Simulation summary

anatase-type zirconium oxide ((001) in-plane biaxial strain of +3%) was studied in PBE, where its volume equals 14.8 Å³ per atom. As measured, unstrained ZrO2 (P21/c) has a volume of 11.72 Å³/atom (diffraction).
Within GFN1-xTB (tight binding), WMoSe4 [Pmmn, No. 59] is found to have a calculated lowest direct bandgap of 1.379 eV. Experimentally, WMoSe4 (alloy, P63/mmc) has a smallest direct gap of 1.56 eV (optical absorption at room temperature).
InAlNAs [R3m, No. 160] (cell parameters taken from InGaNAs) was studied in PBEsol, where its mean nearest-neighbour (NN) spacing equals 2.102 Å and its mean first-shell distance at the Al site equals 1.876 Å.
Within PBE, trirutile magnesium antimonate ((001) in-plane biaxial strain of -1.5%) is found to have a calculated E_gap of 1.16 eV. In experiments on unstrained MgSb2O6 (P42/mnm), the optical gap is 4.3 eV (powder, optical).
Within PBEsol, Si3C2Ge [Cm, No. 8] ((001) in-plane biaxial strain of +1.5%) is found to have a volume of 13.4 Å³ per atom.
Within PBEsol, TiAu2 [I4/mmm, No. 139] (cell parameters taken from ScAu2) is found to have a calculated E_gap of 0.00 eV.
Within LDA, GaAlNAs [P3m1, No. 156] is found to have an electronic density of states near the Fermi level (within about 0.2 eV) of 0.150 states/eV per atom.
In3GaAs2P2 [R3m, No. 160] was studied in LDA, where its volume equals 25.1 Å³ per atom.